Computed values

| crystal | space group | case | method | remark | result | experiment |
|---|---|---|---|---|---|---|
| NiTi₁₁O₂₄ | C2/m, no. 12 | (001) slab | DFT-r2SCAN | - | H₂O adsorption energy at a metal or metalloid cation site -0.94 eV; NH₃ adsorption energy at a metal or metalloid cation site -1.12 eV; cation-site adsorption energy of H₂O relative to that of NH₃ 0.18 eV | - |
| PbBiO₂(NO₃) | C222₁, no. 20 | - | DFT-HSE06 | - | atomic volume 15.1 Å^3/atom | - |
| BeAl3SiAs5 | P2 | Ga on Si's site | a hydrogen-like model (on r²SCAN's band mass) | a hydrogen-like estimate | ionisation energy of the Ga acceptor (EA − E_VBM) 0.07 eV; ionization energy of the deepest defect level, measured from the nearer band edge 0.07 eV | - |
| Na₂PdC₂ | P3̄m1, no. 164 | - | r²SCAN+rVV10 | - | magnetic moment per atom 0.00 μB per atom | - |
| KBeN | Cmce, no. 64 | - | DFT-r2SCAN | - | shear modulus G 49 GPa; modulus of elasticity in tension 115 GPa | - |
| Pt6TlGa5 | P-62m | - | DFT-r2SCAN | - | formation energy per atom -0.61 eV per atom | - |
| LaCoSi | P4/nmm, no. 129 | - | DFT-r2SCAN | - | incompressibility 50 GPa | - |
| Zn3GaO4 | I-42m | - | DFT-r2SCAN | - | ρ 5.62 g/cc; signed distance to the hull of all other phases (positive above) 131 meV/atom; cohesive energy 3.86 eV per atom; density of states at the Fermi level 0.10 per eV per atom | - |
| PdIn₁₄Ge₆S₂₈ | P1̄, no. 2 | - | r²SCANh | - | magnetic moment per atom 0.00 μB per atom | - |
| Bi₂Si₂O₇ | C2/m, no. 12 | point defect Hᵢ | derived from HSE06, and from the study of a defect (r²SCAN, against HSE06's band edges) | - | ΔEf(H⁺) for EF at the donor level of hydrogen 1.10 eV | - |
| BaPr₂Sc₂O₇ | P4₂/mnm, no. 136 | - | r²SCAN+rVV10 | 4f moments left out | magnetic moment per atom 0.00 μB per atom | - |
| CaGa₄ | C2/m, no. 12 | (021) slab | DFT-r2SCAN | - | specific surface energy 0.63 J m⁻² | - |
| LaMnO₃ | Pnma, no. 62 | - | DFT-HSE06 | - | theoretical electronic band gap 2.69 eV | band gap = 1.1 eV (perovskite, optical measurements) |
| rutile-type SiO₂ | - | - | DFT-r2SCAN | - | ε∞ 3.26; lowest optical phonon frequency at Γ 232 cm^-1; highest zone-centre vibrational frequency including the LO shift 1060 cm^-1 | SiO2 (amorphous): electronic permittivity = 2.15 (high-frequency dielectric constant) |
| NaCa₃GeSe₃ | I4̄3m, no. 217 | neutral point defect V_{Se} | DFT-r2SCAN | - | change in net spin moment caused by a single vacancy 0.00 μB | - |
| ScZr₄ZnSb₂ | I4/mcm, no. 140 | - | r²SCAN+rVV10 | - | maximum on-site magnetic moment 0.22 μB; magnetization 0.00 T; abs((N_↑ − N_↓)/(N_↑ + N_↓)) at EF 0.00 %; energy of the lowest non-ferromagnetic order relative to the ferromagnetic state -4 meV per magnetic atom | - |
| NiCu₈P₃ | P6₃, no. 173 | - | DFT-r2SCAN | - | ρ 7.58 g/cc; signed distance to the hull of all other phases (positive above) 59 meV/atom; cohesive energy 3.91 eV per atom; density of states at the Fermi level 0.21 per eV per atom | - |
| CaBiO₂Cl | P2₁/m, no. 11 | (201̄) slab | r²SCAN+rVV10 | - | specific surface energy 0.53 J m⁻² | - |
| LiBeN | Cmce | (100) surface | DFT-r2SCAN | - | specific surface energy 0.36 J m⁻² | - |
| ScPaS₄ | C2/m, no. 12 | - | rev-vdW-DF2 | - | ρ 4.51 g/cc; signed distance to the hull of all other phases (positive above) 64 meV/atom | - |
| BaSc₁₀Zr₄N₁₅ | I4/m, no. 87 | - | a learned potential, on a structure that the potential relaxed and DFT didn't | - | equilibrium volume V0 from ML force field relaxation only (no DFT relaxation) 12.02 Å^3/atom; ΔEf with both energy and relaxation from an ML potential instead of DFT -1.878 eV per atom; energy relative to competing phases from a machine-learning potential, on a geometry optimized with the potential but not with DFT 138 meV/atom | - |
| Ni₇Ir₃ | C2/m, no. 12 | - | DFT-r2SCAN | - | ρ 13.83 g/cc; signed distance to the hull of all other phases (positive above) 50 meV/atom; cohesive energy 5.36 eV per atom; density of states at the Fermi level 1.22 per eV per atom | - |
| TaIr₄Ge | P2₁/m, no. 11 | - | DFT-r2SCAN | - | incompressibility 299 GPa | - |
| Sc₇Ga(AsO₄)₈ | C2/m, no. 12 | - | DFT-r2SCAN | - | ρ 4.13 g/cc; signed distance to the hull of all other phases (positive above) 41 meV/atom; cohesive energy 5.35 eV per atom | - |
| Li12Al13O26 | R-3 | - | DFT-r2SCAN | - | formation energy per atom -2.92 eV per atom | - |
| InZrTe2 | R-3m | - | r²SCAN+rVV10 | - | magnetic moment per atom 0.00 μB per atom | - |
| Co₇GeN | F4̄3m, no. 216 | - | DFT-r2SCAN | - | magnetic moment per atom 1.08 μB per atom | - |
| K₂SrTeI₂ | Ibam, no. 72 | - | DFT-r2SCAN | - | theoretical electronic band gap 3.18 eV | - |
| W₅ReSi₁₂ | Cmme, no. 67 | - | DFT-r2SCAN | - | magnetic moment per atom 0.00 μB per atom | - |
| GeSi3C4 | P63mc | - | DFT-HSE06 | - | theoretical electronic band gap 3.21 eV | - |
| SrV11As8O35 | P4 | - | r²SCAN+U | the magnetic order is undecided | maximum on-site magnetic moment 0.71 μB; magnetization 0.05 T; energy of the lowest non-ferromagnetic order relative to the ferromagnetic state -8 meV per magnetic atom | - |
| Nb₂WRe₅N₁₂ | Cm, no. 8 | - | DFT-r2SCAN | - | magnetic moment per atom 0.00 μB per atom | - |